indium gallium nitride (InGa2N3) (space group Cm) (-2% biaxial strain in the (100) plane) was studied in PBE0@PBE, where its theoretical bandgap equals 2.3 eV.
Within HSEsol, delafossite CuAlO2 (space group R-3m) is found to have a theoretical bandgap of 3.5 eV.
Ti4CN3 (space group Cmmm) (+0.8% biaxial strain in the (010) plane) was studied in DFT-PBE, where its theoretical bandgap equals 0.0 eV.
IrCuHg2 (space group P4/mmm) was studied in DFT-PBE, where its theoretical bandgap equals 0.0 eV.
Within WC, zirconium titanium niobium nitride (ZrTi3NbN5) (space group I4mm) (+2.4% biaxial strain in the (001) plane) is found to have a theoretical bandgap of 0.0 eV.
SrCaPI (space group Pmm2) (at 3 GPa) was studied in DFT-HSE06, where its theoretical bandgap equals 1.6 eV.
Within HSE06@PBE, cubic LaAlO3 (space group Pm-3m) (+2.25% shear strain between [001] and [110]) is found to have a theoretical bandgap of 5.1 eV. Experiment gives unstrained LaAlO3 (perovskite, R-3c) a band gap of 5.6 eV.
rutile TiO2 (+3% biaxial strain in the (001) plane, other dimensions held) was studied in DFT-PBEsol, where its theoretical bandgap equals 1.8 eV. Experimentally, unstrained TiO2 (rutile, P42/mnm) has a band gap of 3.0 eV (direct).
Within GLLB-SC, CdMg2ZnS3Se (space group Cm) (+1.2% biaxial strain in the (001) plane) is found to have a theoretical bandgap of 3.7 eV.
cadmium zinc sulfide (CdZn2S3) (space group P3m1) was studied in DFT-r2SCAN, where its theoretical bandgap equals 1.9 eV.
NiAs-type CrTe (+1% uniaxial strain along [11-20]) was studied in DFT-HSE06, where its theoretical bandgap equals 0.0 eV. Experiment gives unstrained CrTe (B8_1 (NiAs type), P63/mmc) a band gap of 0 eV (metallic, no gap).
Within HSE06@PBE, CdMg2ZnTe4 (space group P-42m) (+1% uniaxial strain along [100]) is found to have a theoretical bandgap of 2.3 eV.
copper titanium tungsten oxide (Cu2TiWO6) (space group R3) (at 6 GPa) was studied in DFT-PBE, where its theoretical bandgap equals 1.0 eV.
SiSn (space group F-43m) was studied in DFT-HSE06, where its theoretical bandgap equals 1.1 eV.
A sheet of Sb2S3 (+0.5% biaxial strain in its plane) was studied in DFT (LDA), where its theoretical bandgap equals 0.6 eV.
Within DFT-HSE06, scandium indium aluminum nitride (ScInAl2N4) (space group P2/m) is found to have a theoretical bandgap of 3.1 eV.
yttrium scandium indium nitride (YSc2In2N5) (space group Cm) was studied in DFT (LDA), where its theoretical bandgap equals 1.4 eV.
Within GW (G₀W₀@PBE), cubic RbZnF3 is found to have a theoretical bandgap of 6.8 eV.
ZrSn2SiO8 (space group C2/m) was studied in GW (G₀W₀@PBE), where its theoretical bandgap equals 3.7 eV.
VRuO3 (space group R32) was studied in DFT-PBEsol, where its theoretical bandgap equals 0.0 eV.
tin rhenium sulfide (SnReS4) (space group P3m1) was studied in TPSS, where its theoretical bandgap equals 0.0 eV.
Within DFT-PBEsol, titanium niobium vanadium nitride (TiNbVN3) (space group Imm2) (+1.12% shear strain between [100] and [001]) is found to have a theoretical bandgap of 0.0 eV.
ordered Sn0.5Ge0.5O2 (space group P21/c) (+0.8% biaxial strain in the (001) plane) was studied in DFT-PBEsol, where its theoretical bandgap equals 0.8 eV.
lanthanum lutetium oxide (LaLuO3) (space group P3m1) (+1.5% biaxial strain in the (0001) plane, other dimensions held) was studied in DFT-PBEsol, where its theoretical bandgap equals 4.1 eV. Measurements on LaLuO3 (Pnma) find an optical gap of 5.6 eV (at an unstated temperature, on a single crystal).
GaAl2BN4 (space group Pm) was studied in GW (G₀W₀@PBE), where its theoretical bandgap equals 4.7 eV.
Within DFT-r2SCAN, lead zirconium tin oxide (Pb2ZrSnO6) (space group P4mm) (P4mm order with 33% unlike pairs) is found to have a theoretical bandgap of 2.8 eV.
ZrPtSe2Te2 (space group P2/m) was studied in PBE+D3(BJ), where its theoretical bandgap equals 0.0 eV.
cubic AlSb was studied in B3PW91, where its theoretical bandgap equals 2.2 eV. Experimentally, it has a band gap of 1.6 eV (zincblende, 0 K).
Zn2ZrTiO6 (space group R3) was studied in mBJ, where its theoretical bandgap equals 3.6 eV.
ordered Sn0.625Si0.375 (space group P1) (-2.4% biaxial strain in the (001) plane, other dimensions held) was studied in DFT-PBEsol, where its theoretical bandgap equals 0.0 eV.
Within DFT-PBEsol, InAl7P8 (space group R3m) is found to have a theoretical bandgap of 0.9 eV.
GaSb2PAs2 (space group I-4m2) was studied in DFT-r2SCAN, where its theoretical bandgap equals 0.0 eV.